Simulation summary

SiICH2CHCH2* → CH2CHCH2* + SiI* on Si-terminated IrSi(011) (b < a < c) by harmonic transition-state theory on rev-vdW-DF2 (remark: this method missed its lab check on barriers; an adsorbate has partly split) → log10(k_rev/s⁻¹) at 300 °C, per site at unit coverages 6.7
free-standing monolayer h-BN with a ten-atom hole (two fused rings) whose 8 rim atoms each carry one H, in a periodic sheet of 94 atoms by HSE06-D3(BJ) on r2SCAN+rVV10 geometries → calculated gap between the filled and empty levels at Γ 5.62 eV
clean monoclinic WO3(001), ordered monolayer of the thiol C10H5F17S (R-SH → RS* + H*, R = 1H,1H,2H,2H-perfluorodecyl, H* on a surface anion), areal density 1.84 nm⁻², 1-molecule supercell by optB88-vdW on rev-vdW-DF2 geometries (remark: this kind of calculation missed its lab check; such changes were mostly too negative; protons moved, so the layer isn't quite the equation's product) → WF shift vs. uncoated substrate (flat-band vacuum-level step) -0.51 eV
orthorhombic ZrCuSi in Pnma, geometry optimized at the r²SCAN level, axis convention b < a < c by LAK → average carrier speed at the Fermi level 4.03 ×10⁵ m/s
amorphous Al2O3 with 7.2 OH per nm², MoCl5 adsorbed on a full inhibitor layer of ethanethiol (bound by EtSH + OH* → C2H5S* + H2O; 4.5 per nm²), less one molecule per cell,, 1.11 nm² cell by r2SCAN+rVV10 (remark: not checked against measurements; one patch of a glass that a learned potential made; the slab has a lower form) → molecular adsorption energy (negative if bound) -1.49 eV
CH3CH(CH2)CH3(ads) → CH3C(CH2)CH3(ads) + H(ads) on Al-terminated Al3Ti(110) by RPBE//rev-vdW-DF2 → activation energy from the adsorbed reactant 1.07 eV
oxygen-vacancy–nitrogen complex near the interface of an amorphous Al2O3 film on amorphous InGa3Zn2O8, z = 4.9 Å into amorphous InGa3Zn2O8, with z = 0 at interface 1 by DFT (r2SCAN) (remark: one site in one model; a lower structure may be missing; includes a wider rearrangement of the stack; not checked against measurements) → E_b(N) at constant q = +2 (vs. free N atom, E_b > 0 means bound) 2.55 eV, nitrogen binding energy (positive when bound, relative to the free atom) for a midgap Fermi level in amorphous InGa3Zn2O8 2.55 eV
polar o-HfO2 with 12.5% of the cations replaced by Ce, 0 GPa, Hf28Ce4O64 quasirandom supercell, single configuration, single domain, 1-axis on the long axis, 3-axis on the polarization vector as defined from cubic fluorite by DFT (PBEsol) (remark: not checked against measurements) → elastic stiffness coefficient c44 (Voigt notation) 84 GPa, elastic stiffness coefficient c55 (Voigt notation) 81 GPa, elastic stiffness coefficient c66 (Voigt notation) 116 GPa
non-crystalline InGaZnO4, Ga atom (bonded to 4 O; 3.07 Å from the defect) at an O vacancy holding one H (charge +1; as H on metal; the missing O was bonded to 1 In, 1 Ga and 1 Zn; nearest metals Zn at 2.0 Å, Ga at 2.0 Å, In at 2.5 Å, Ga at 2.7 Å and Ga at 3.1 Å) by DFT (r2SCAN) (remark: not checked against measurements; a learned potential made the glass; without the cell's charged background, about 0.2 eV higher per unit of positive charge; with the core hole its sign may differ) → initial-state Ga 1s core-level shift (CLS) from the mean Ga binding energy in the defect-free film 0.17 eV, ΔE_B(Ga 1s, initial state) with respect to the same site in the defect-free cell 0.09 eV
two-atom system of uncharged Ne and V in free space, best candidate found for the electronic ground state by scalar-relativistic r2SCAN → ε_HOMO(R = 0.125 Å) -5.00 eV, ε_HOMO(R = 0.15 Å) -4.88 eV, ε_HOMO(R = 0.2 Å) -3.01 eV, ε_HOMO(R = 0.25 Å) -2.67 eV, ε_HOMO(R = 0.3 Å) -2.81 eV, ε_HOMO(R = 0.35 Å) -3.08 eV
hydroxylated α-cristobalite SiO2(101) with 4.9 single silanols per nm², reaction O-H* + Si(nPr)Cl3 → O-Si(nPr)Cl2* + HCl (first ligand exchange), 1.63 nm² slab cell by transition-state theory on HSE06-D3(BJ)//r2SCAN+rVV10 (remark: r2SCAN+rVV10 missed its lab check on barriers; a higher saddle may lie on the way) → log10 k (s⁻¹) for barrier crossing from the adsorbed state, 300 °C 3.7, log10 k (s⁻¹) for barrier crossing from the adsorbed state, 400 °C 4.8
pair of neutral Rb atoms in vacuum, best candidate found for the electronic ground state by scalar-relativistic r2SCAN → ε_HOMO(R = 2.2 Å) -2.73 eV, ε_HOMO(R = 2.4 Å) -2.72 eV, ε_HOMO(R = 2.6 Å) -2.71 eV, ε_HOMO(R = 2.8 Å) -2.69 eV, ε_HOMO(R = 3 Å) -2.67 eV, ε_HOMO(R = 3.25 Å) -2.62 eV
amorphous In-Ga oxide (In:Ga = 1:1), O atom (bonded to 2 In and 1 Ga; 3.74 Å from the defect) at interstitial H (charge -1; as H on metal; nearest metals Ga at 1.7 Å, In at 2.0 Å, Ga at 3.3 Å, In at 3.3 Å and In at 3.4 Å) by DFT (r2SCAN) (remark: not checked against measurements; a learned potential made the glass; usually not the lowest form at this charge; without the cell's charged background, about 0.2 eV higher per unit of positive charge; with the core hole its sign may differ) → initial-state O 1s core-level shift (CLS) from the mean O binding energy in the defect-free film -0.51 eV, ΔE_B(O 1s, initial state) with respect to the same site in the defect-free cell -0.10 eV
two-atom system of uncharged Ni and Se in free space, lowest state identified, spin-unrestricted SCF by scalar-relativistic PBE0 (remark: unlike r2SCAN's) → net number of unpaired spins at a separation of 0.5 Å 2
Sb-doped SiGe (F-43m, 8.7×10²⁰ cm⁻³, 3.7% of Si sites substituted), ordered alloy phase, periodic dopants in the neutral charge state, lattice vectors of the r2SCAN-relaxed undoped host by DFT (r2SCAN) (remark: not checked against measurements) → average linear lattice strain if the cell were allowed to relax 0.324 %, dopant lattice expansion coefficient β = (Δa/a)/N 3.73 Å3, calculated ΔE_g from dopant-induced strain only 0.015 eV
gas-phase reaction Zr(OMe)4 + NH3 → Zr(NH2)(OMe)3 + MeOH by ωB97M(2)//PBE0-D3(BJ) (remark: not checked against measurements; the saddle lies below the separated products; the barrier from the reactants' complex may be much higher) → enthalpy of activation at 298 K (one step, relative to separated reactants) 42.2 kJ mol⁻¹
the aqueous cleavage of the In-O bond of In(OH)2(H2O)-OZn(OH)(H2O)2 (a cluster model of an oxide of In, Ga, Zn or Sn, such as IGZO or ITO) by HCl, 3 further explicit waters, etchant at 1 mol/L, its parts already together, a path on which the metal first binds the new group by ωB97M-V/SMD//B3LYP-D4 (remark: this method missed its lab check; includes the metal's uptake of water; the metal may hold too few waters; forms with a further bridge, which can be much lower, were left out) → electronic energy of the reactant complex relative to the isolated reactants -134.5 kJ mol⁻¹, electronic energy of the first transition state (In-Cl bond formation) relative to the separated reactants -122.7 kJ mol⁻¹, relative electronic energy of IM1 with the bond uncleaved and a new non-water group on the metal center (separated reactants as zero) -146.4 kJ mol⁻¹, electronic energy of the second transition state (hydrogen transfer) with respect to the isolated reactants -107.5 kJ mol⁻¹, ΔE_el of INT2 vs. separated reactants (scissile bond intact, new non-aqua ligand on the metal) -123.1 kJ mol⁻¹, relative electronic energy of TS3 (In-O scission, separated reactants set to zero) -110.5 kJ mol⁻¹
reaction Ru(CH2CHCH2)2(cod)(g) + 7 N2H4(g) → Ru(s) + 14 HCN(g) + 18 H2(g), cod: 1,5-cyclooctadiene by optB88-vdW//rev-vdW-DF2 (remark: this method missed its lab check, putting depositions too far uphill) → reaction energy (electronic) 15.68 eV, Δ_rG at 200 °C, p_i = 1 bar for every gas -5.51 eV, Δ_rG at 300 °C, p_i = 1 bar for every gas -8.92 eV, Δ_rG at 400 °C, p_i = 1 bar for every gas -12.38 eV
FeB-type TiSi in Pnma by RPBE//rev-vdW-DF2 → E_f -0.7 eV/atom; vs measured: formation enthalpy = -143 kJ/mol (mass spectrometry)
gas-phase dissociation WO2(OiPr)2⁺ → WO2(OiPr) + OiPr⁺ (rearranged) by ωB97M-V//ωB97X-D3(BJ) (remark: not checked against measurements) → fragmentation energy at 0 K 0.54 eV
gas-phase dissociative ionization e⁻ + NiCl2(SMe2) → NiCl2 + Me2S⁺ + 2 e⁻ by ωB97M-V//ωB97X-D3(BJ) (remark: not checked against measurements) → 0 K thermochemical threshold energy 9.66 eV
O vacancy near the amorphous SiO2/amorphous InGaZnO4 interface (model 2), site in the amorphous SiO2 film, 1.8 Å off interface 2, bonds to 1 indium and 1 silicon by TASK (remark: one site in one model; a metastable level in HSE06; not converged with the cell's size; the same calculation in HSE06 missed its lab check) → +2/+1 trap level above the valence band edge of amorphous InGaZnO4 2.43 eV
Si-terminated CoSi2(111) with one Co atom 0.7 Å below the surface replaced by Cl by RPBE on rescaled rev-vdW-DF2 geometries (remark: the same calculation in rev-vdW-DF2 missed its lab check on pure metals; the thin clean slab is slightly more stable with its upper planes slid; metastable, as the impurity lies over 1 eV lower away from the site) → substitutional defect formation energy E_f (Cl source: gaseous HCl − ½ H2, Co sink: ferromagnetic solid Co) 3.33 eV, E_segr from a like site at 3.8 Å depth to this site (negative if exothermic) -0.88 eV
one tin atom on an unsupported 1H-MoS2 monolayer with two neighbouring sulfur vacancies on the upper side, at the saddle point for penetration through the sheet by r2SCAN+rVV10 → z (mid-plane of the sheet = 0) -2.16 Å, Bader partial charge of tin 1.06 e, Sn magnetic moment (Hirshfeld) 0.00 μB, total magnetic moment 0 μB, shortest Sn-S distance 2.35 Å, shortest Sn-Mo distance 2.68 Å